| Crystal | Space group | Case | lab value | Method | Remark | Result |
|---|---|---|---|---|---|---|
| orthorhombic CoCaOS | Cmc21 | +4.5% shear strain between [010] and [100] | unstrained CoCaOS (P63mc): ordered moment = 2.72 μB (for Co, 8 K, neutron powder diffraction) | PBEsol+U | - | maximum spin magnetic moment on a single atom 2.454 μB |
| cubic Ba2AlTaO6 (barium aluminum tantalate) | Fm-3m | +1.5% uniaxial strain along [001], other dimensions held | - | AK13 | - | calculated energy band gap 4.10 eV |
| tetragonal ZnMgSrSi2 | I-4m2 | on the lattice of SrAgZnSi2 | - | OFR2 | - | average DOS within approximately ±0.2 eV of the Fermi level 0.205 states/eV per atom |
| LuScSe2O6F2 | Pm | - | - | HSE06 hybrid DFT | - | calculated energy band gap 5.28 eV |
| hexagonal PbKSb | P63mc | - | - | AM05 | - | effective mass of electrons 0.23 m₀ |
| tetragonal LuNbO4 (lutetium niobate) | I41/amd | at 6 GPa | - | GGA-PBEsol | - | cell volume per atom 13.4 Å³ per atom |
| HfTaNbSi6 | P2 | - | - | PET-OMAD-S (machine-learned potential) | - | formation enthalpy -0.61 eV/atom |
| ZrAgPdAl | I-4m2 | on the lattice of ZrRhPdAl | - | MS1 | - | average DOS within approximately ±0.2 eV of the Fermi level 0.442 states/eV per atom; mean magnitude of the group velocity on the Fermi surface 3.573 10⁵ m/s |
| monoclinic Al2Sr3As4 | C2/c | +1.5% biaxial strain in the (100) plane | - | HSE06 hybrid DFT | - | calculated Eg (direct) 1.869 eV |
| Sr2AuCu | Amm2 | - | - | r2SCAN meta-GGA | - | ρ_calc 6.272 g/cc; nearest-neighbor distance averaged over all atoms 2.938 Å; lattice constant a 4.543 Å; length of lattice vector b 4.421 Å; c-axis lattice parameter 11.49 Å; mean bond length between the Sr site and its 7 nearest neighbours 3.289 Å |
| tetragonal SrGe2 (strontium digermanide) | I41/amd | - | - | SevenNet-0 (machine-learned potential) | without LO-TO splitting | highest phonon wavenumber at q = 0 (without LO–TO splitting) 182 1/cm |
| cubic SnNi | P213 | - | SnNi (P63/mmc): volume = 18.18 Å³/atom (diffraction) | AM05 | - | cell volume per atom 15.8 Å³ per atom |
| Fe2P-type Pd2Ge | - | +3% biaxial strain in the (0001) plane, other dimensions held | - | HISS | - | calculated energy band gap 0.00 eV |
| rhombohedral BiAgLiAsO6 | R3 | - | - | GGA-PBEsol | - | formation enthalpy -1.08 eV/atom |
| tetragonal Cu3CaSi | I4mm | on the lattice of CaPt3Si | - | r2SCAN meta-GGA | - | nearest-neighbor distance averaged over all atoms 2.561 Å; average first-shell bond length around the Cu site 2.421 Å |
| tetragonal AuKH3 | I4/mmm | - | - | GGA-PBEsol | doubtful | effective mass of electrons 0.18 m₀ |
| orthorhombic Li2KSb | Pmmn | - | - | GGA-PBEsol | doubtful | static k value 11.5 |
| orthorhombic Zn3S2Se | Cmc21 | - | - | HSE06 hybrid DFT | - | calculated Eg (direct) 3.106 eV |
| tetragonal Bi2O2Se (bismuth oxyselenide) | I4/mmm | -1.5% biaxial strain in the (110) plane | - | GGA-PBEsol | - | calculated Eg (direct) 1.411 eV |
| B2NP | I-42d | - | - | HSE06+BSE | - | refractive index at λ = 589 nm from the Bethe–Salpeter equation 2.799 |
| tetragonal Al4CuNi3 | P4/mmm | - | - | HSE06 hybrid DFT | - | formation enthalpy -0.61 eV/atom |
| trigonal ordered ZnS0.5Se0.5 | P3m1 | +1.5% uniaxial strain along [0001] | - | DFT-LDA | - | strain-induced change in total energy 1.609 meV atom⁻¹; uniaxial stress σ (positive in tension) 1.938 GPa |
| CaMgLi | I4mm | - | - | GGA-PBEsol | - | lowest optical phonon frequency at Γ (imaginary shown as negative) 156.0 1/cm; 300 K lattice-scattering resistivity in the basal plane 14.33 uOhm cm; ρph(300 K) along c 16.65 uOhm cm; electron-phonon coupling strength λ 0.294; electron mean free path λ (300 K) 10.12 nm |
| monoclinic VY4P2Se | P2/m | - | - | r2SCAN meta-GGA | - | magnetization M 0.51 μB per atom |